Calculated properties

HSE06@PBE predicts that monoclinic AlGaInSb₃ in Cm (Cm ordering, 57% unlike pairs) has a calculated bandgap of 0.61 eV.

DFT-PBEsol gives In2CrO6 in P-31m (-3% uniaxial strain along [0001]) a minimum optical phonon frequency ω_min at the Γ point (imaginary modes negative) of -152.6 cm⁻¹.

Stillinger-Weber (force field) gives rhombohedral ZnCd₃S₂Se₂ in R3m (under biaxial strain of -1.5% in the (112̄0) plane) a volume of 24.2 Å^3/atom.

DFT-PBEsol predicts that orthorhombic SnZrO₄ in Cmmm has a volume of 12.4 Å^3/atom.

Experiment gives Cs2NaInCl6 (Fm-3m) an optical gap of 4.9 eV (powder, UV-vis absorption). HSE06@PBE gives double perovskite cesium sodium indium chloride a calculated smallest valence-to-conduction band gap at the same k-point of 4.557 eV.

Measurements on AlP (F-43m) find a band gap of 2.45 eV (300 K). GW (G0W0@PBE) predicts that zincblende aluminium phosphide in F4̄3m has a calculated bandgap of 2.34 eV.

vdW-DF-cx gives orthorhombic NiCoFeHf in Pmm2 a density of electronic states g(E) within roughly 0.2 eV on either side of the Fermi level of 0.945 states/eV per atom, a mean carrier speed at the Fermi energy of 2.264 10⁵ m/s, a spin polarization near E_F of -66.57 % and a largest local magnetic moment (spin contribution) of 2.621 μ_B.

In the lab, unstrained KNbO3 (cubic, Pm-3m) shows a highest zone-centre phonon of 826 cm⁻¹ (710 K, LO3 mode, IR reflectance). DFT-PBEsol gives cubic perovskite potassium niobium oxide (+2.25% (001) biaxial strain, out-of-plane dimension fixed) (remark: without LO-TO splitting) a top zone-centre optical mode of 469 cm⁻¹.

DFT-PBEsol gives hexagonal AlSc₂As₃ in P6̄m2 a calculated density of 4.794 g cm⁻³, a mean nearest-neighbor separation of 2.693 angstrom, a lattice constant a of 3.782 angstrom, a unit-cell parameter c of 9.555 angstrom and a ⟨d_NN⟩ (As site, 6-fold coordination) of 2.703 angstrom.

DFT (LDA) predicts that ZrMoC2 in R-3m has a density of electronic states g(E) within roughly 0.2 eV on either side of the Fermi level of 0.329 states/eV per atom and a mean carrier speed at the Fermi energy of 4.900 10⁵ m/s.

DFT-PBE predicts that B2 TiRu in Pm-3m (-2.4% biaxial strain in the (001) plane, other dimensions held) has a density of electronic states g(E) within roughly 0.2 eV on either side of the Fermi level of 0.259 states/eV per atom, a mean carrier speed at the Fermi energy of 7.349 10⁵ m/s, a strain energy of 31.17 meV atom⁻¹ and an avg. in-plane stress (+ = tension) of -14.21 GPa.

r2SCAN+D3(BJ) gives monoclinic WTaS₂Te₂ in Cm a lattice constant a of 13.05 angstrom, a lattice constant b of 3.433 angstrom, a unit-cell parameter c of 5.961 angstrom, a calculated density of 8.607 g cm⁻³, a mean nearest-neighbor separation of 2.530 angstrom and a lattice angle β of the conventional cell of 98.72 °.